DFT results

With WC, we obtain for Ba4BiAs (#63) (+1.5% (100) biaxial strain) a volume of 40.3 Å³ per atom.
With r2SCAN, we obtain for Pb3Sn2S5 (#12) (strained +3.38% in shear between [100] and [010]) a mean distance to the nearest neighbour of 2.820 Å and a longest distance from Sn to its first shell of neighbours of 3.278 Å.
With LDA, we obtain for Co3IrSi4 (#146) (remark: doubtful: it includes the strain energy of another functional's geometry) a formation energy of -0.73 eV per atom.
With LAK, we obtain for Mg2CdPb (F-43m) a calculated band gap of 0.00 eV.
Calculations on ordered Ge1.5Si1.5N4 (#6) (uniaxial [001] strain of +0.5%) with PBEsol yield an electron effective mass of 0.37 electron masses.
Calculations on epsilon-Hf3N2 (+2% (0001) biaxial strain) with r2SCAN yield a volume of 14.2 Å³ per atom.
With MACE-MPA-0 (machine-learned potential), we obtain for vanadium difluoride (#136) a lowest optical phonon at the zone centre (negative if imaginary) of 67.62 cm⁻¹.
Calculations on AgNaO (P4/mmm) with PBEsol yield an elastic Debye temperature of 341.0 K.
With MACE-MPA-0 (machine-learned potential), we obtain for In2AlGaO6 (#8) a shear modulus (Hill average) of 58.90 GPa, a Young's modulus (Hill average) of 153.8 GPa, a Poisson's ratio (Hill average) of 0.305, a longitudinal speed of sound in a polycrystal of 6.127 km/s, a transverse speed of sound in a polycrystal of 3.243 km/s and an elastic Debye temperature of 464.8 K.
Calculations on a sheet of manganous fluoride with HSE06 yield an ionization energy of 7.82 eV.
Calculations on GeSi2N4 (#6) (-3.6% (100) biaxial strain) with LDA yield a longest distance from Si to its first shell of neighbours of 1.744 Å and a strain normal to the (100) plane of 2.793 %.
With PET-MAD-S 1.6+D3(BJ) (machine-learned potential), we obtain for zincblende zinc(II) sulfide (#216) (strained +3.6% in shear between [001] and [110]) an energy relative to the unstrained cell of 3.687 meV/atom and a shear stress of 1.724 GPa.
With r2SCAN, we obtain for tantalum monoarsenide (#109) (-1.5% (110) biaxial strain) an energy relative to the unstrained cell of 10.98 meV/atom and a mean in-plane stress, positive in tension of -6.892 GPa.
With MEAM (force field), we obtain for alpha-titanium (-0.8% (10-10) biaxial strain) a volume of 17.5 Å³ per atom. Experimentally, unstrained Ti (P63/mmc) has a volume of 17.64 Å³/atom (diffraction).
With r2SCAN, we obtain for Cu4AlGa3O8 (#164) (remark: doubtful: it includes the strain energy of another functional's geometry) a formation energy of -1.68 eV per atom.
Calculations on B20 cobalt monogermanide (#198) with PBEsol yield a density of 9.166 g/cm³, a mean distance to the nearest neighbour of 2.361 Å, a lattice constant a of 4.568 Å and a mean distance from the Co site to its 13 nearest neighbours of 2.613 Å. In experiments on it, a = 4.637 Å (FeSi type (B20)). In experiments on CoGe (Ni3Sn4 type, C2/m), the density is 8.24 g/cm³ (pycnometric).